First-principles data

compound  symmetry  case  theory  remark  result  experimental value
CaLaPdAg  Amm2, orthorhombic  -  DFT-PBEsol  -  density of states within about 0.2 eV of the Fermi level 0.694 states/eV per atom; mean Fermi velocity 4.043 10⁵ m/s; shear modulus (Hill average) 20.07 GPa; Young's modulus (Hill average) 53.84 GPa; Drude plasma energy (mean over directions) 3.777 eV; resistivity times mean free path, ρλ (mean over directions) 16.50 10⁻¹⁶ Ω m²  -
hexagonal InNb₄SiC₂  P6̄m2  -  DFT-r2SCAN  -  density of states within about 0.2 eV of the Fermi level 0.416 states/eV per atom  -
Ca<sub>3</sub>Ru<sub>2</sub>Au  P4/mmm, tetragonal  -  DFT (LDA)  -  density of states within about 0.2 eV of the Fermi level 0.985 states/eV per atom; spin polarisation near the Fermi level -16.87 %; largest spin moment on one atom 0.841 μB  -
MgYAlSn2  P3m1  -  WC  -  density of states within about 0.2 eV of the Fermi level 0.198 states/eV per atom  -
AuAg<sub>5</sub>  P4/mmm, tetragonal  -  DFT-PBEsol  -  density of states within about 0.2 eV of the Fermi level 0.276 states/eV per atom; Drude plasma energy (mean over directions) 8.538 eV; Drude plasma energy (in the basal plane) 8.741 eV; Drude plasma energy (along c) 8.118 eV; resistivity times mean free path, ρλ (mean over directions) 9.127 10⁻¹⁶ Ω m²; resistivity times mean free path, ρλ (in the basal plane) 8.636 10⁻¹⁶ Ω m²  -
NbW  Cmme  -  OFR2  -  density of states within about 0.2 eV of the Fermi level 0.655 states/eV per atom; mean Fermi velocity 5.957 10⁵ m/s  -
1T-niobium ditelluride  -  -  optB86b-vdW  -  density of states within about 0.2 eV of the Fermi level 0.688 states/eV per atom; mean Fermi velocity 4.307 10⁵ m/s  -
Mn3Pd2  P4/mmm  -  DFT (LDA)  not the ground state; doubtful  density of states within about 0.2 eV of the Fermi level 0.893 states/eV per atom; spin polarisation near the Fermi level -6.56 %; largest spin moment on one atom 3.652 μB  -
PdAu<sub>2</sub>AgIn  P3m1, trigonal  keeping the CoAu<sub>2</sub>AgIn lattice  r2SCAN+rVV10  -  density of states within about 0.2 eV of the Fermi level 0.318 states/eV per atom  -
CoNi3Cu2Sn2  Fmmm  -  SCAN+rVV10  -  density of states within about 0.2 eV of the Fermi level 0.417 states/eV per atom  -
B19 VPt  Pmma  -  WC  -  density of states within about 0.2 eV of the Fermi level 0.949 states/eV per atom; mean Fermi velocity 3.327 10⁵ m/s  -
Ir2RhCu  I-4m2  -  r2SCAN-L  -  density of states within about 0.2 eV of the Fermi level 1.015 states/eV per atom; mean Fermi velocity 3.680 10⁵ m/s  -
VGe<sub>2</sub> (vanadium digermanide)  I4/mmm, tetragonal  -  WC  -  density of states within about 0.2 eV of the Fermi level 0.436 states/eV per atom; mean Fermi velocity 4.799 10⁵ m/s  -
La2P  I41/amd  -  GAM  -  density of states within about 0.2 eV of the Fermi level 1.753 states/eV per atom; shear modulus (Hill average) 21.88 GPa; Young's modulus (Hill average) 54.63 GPa; elastic constant C11 97.28 GPa; elastic constant C12 13.59 GPa; elastic constant C13 16.79 GPa  -
rock-salt gallium(III) phosphide  -  -  r2SCAN+SOC  -  density of states within about 0.2 eV of the Fermi level 0.509 states/eV per atom; mean Fermi velocity 8.105 10⁵ m/s  -
GeB  Iba2  -  SG4  -  density of states within about 0.2 eV of the Fermi level 0.148 states/eV per atom  -
Ti2N  P-3m1  +3.6% shear strain between [11-20] and [1-100]  WC  -  density of states within about 0.2 eV of the Fermi level 1.055 states/eV per atom; mean Fermi velocity 2.141 10⁵ m/s; energy relative to the unstrained cell 7.262 meV/atom; shear stress 5.497 GPa  -
AuAgCu<sub>2</sub>  I4/mmm, tetragonal  -  r2SCAN+D3(BJ)  -  density of states within about 0.2 eV of the Fermi level 0.274 states/eV per atom; mean Fermi velocity 11.76 10⁵ m/s; Drude plasma energy (mean over directions) 8.609 eV; Drude plasma energy (in the basal plane) 8.567 eV; Drude plasma energy (along c) 8.694 eV; resistivity times mean free path, ρλ (mean over directions) 8.146 10⁻¹⁶ Ω m²  -
MgScInGa  Pmmm  -  OFR2  -  density of states within about 0.2 eV of the Fermi level 0.309 states/eV per atom; mean Fermi velocity 7.632 10⁵ m/s  -
Pt<sub>4</sub>AgTiCu<sub>4</sub>  Pmmm, orthorhombic  under 5 GPa pressure  DFT-PBEsol  -  density of states within about 0.2 eV of the Fermi level 0.501 states/eV per atom  -
V<sub>2</sub>In  I4/mmm, tetragonal  +3% strain along [001], no Poisson relaxation  DFT-HSE06  -  density of states within about 0.2 eV of the Fermi level 0.437 states/eV per atom; mean Fermi velocity 5.547 10⁵ m/s; energy relative to the unstrained cell 9.202 meV/atom; uniaxial stress, positive in tension 5.899 GPa  -
NiSi  Pmmn  +2.25% shear strain between [001] and [010]  SCAN  doubtful: the cell isn't fully relaxed  density of states within about 0.2 eV of the Fermi level 0.255 states/eV per atom; mean Fermi velocity 6.097 10⁵ m/s; energy relative to the unstrained cell 2.269 meV/atom; shear stress 2.892 GPa  -
Fe3Pt3Sb2As  P-6  -  optB88-vdW  -  density of states within about 0.2 eV of the Fermi level 0.818 states/eV per atom; spin polarisation near the Fermi level -39.17 %; largest spin moment on one atom 2.621 μB  -
Zr3O  R-3c  -  HISS  -  density of states within about 0.2 eV of the Fermi level 0.233 states/eV per atom  -
WRuSiGe3  Amm2  -  MS-B86bl  -  density of states within about 0.2 eV of the Fermi level 0.610 states/eV per atom  -
α-titanium  P6<sub>3</sub>/mmc, hexagonal  +1% strain along [11-20], no Poisson relaxation  r2SCAN+rVV10  -  density of states within about 0.2 eV of the Fermi level 0.933 states/eV per atom; mean Fermi velocity 3.122 10⁵ m/s; energy relative to the unstrained cell 0.459 meV/atom; uniaxial stress, positive in tension 1.844 GPa  -
Lu<sub>2</sub>Rh<sub>2</sub>Sb  Immm, orthorhombic  -  optB88-vdW  -  density of states within about 0.2 eV of the Fermi level 0.419 states/eV per atom  -
CaPdSiN  P4/nmm, tetragonal  -  MS-PBEl  doubtful: the k-mesh, or the interpolation on it, may be too coarse  density of states within about 0.2 eV of the Fermi level 0.155 states/eV per atom  -
Sr<sub>2</sub>Li<sub>2</sub>CoO<sub>2</sub>S<sub>2</sub>  I4/mmm, tetragonal  uniaxial [001] strain of +0.75%  DFT-r2SCAN  -  density of states within about 0.2 eV of the Fermi level 0.223 states/eV per atom; spin polarisation near the Fermi level -75.82 %; largest spin moment on one atom 2.202 μB; energy relative to the unstrained cell 0.143 meV/atom; uniaxial stress, positive in tension 0.609 GPa  -
Sn7Si  R3m  -  HSEsol  -  density of states within about 0.2 eV of the Fermi level 0.033 states/eV per atom  -
TiP-type molybdenum monocarbide  -  under 4 GPa pressure  WC  -  density of states within about 0.2 eV of the Fermi level 0.351 states/eV per atom  -
hcp ruthenium metal  P6<sub>3</sub>/mmc, hexagonal  -  DFT (LDA)  -  density of states within about 0.2 eV of the Fermi level 0.741 states/eV per atom; mean Fermi velocity 7.196 10⁵ m/s; shear modulus (Hill average) 220.4 GPa; Young's modulus (Hill average) 552.3 GPa; elastic constant C11 658.1 GPa; elastic constant C12 227.1 GPa  shear modulus 172 GPa, Young's modulus 414 GPa (static), C11 576.3 GPa, C12 188 GPa (hexagonal, single crystal, 298 K)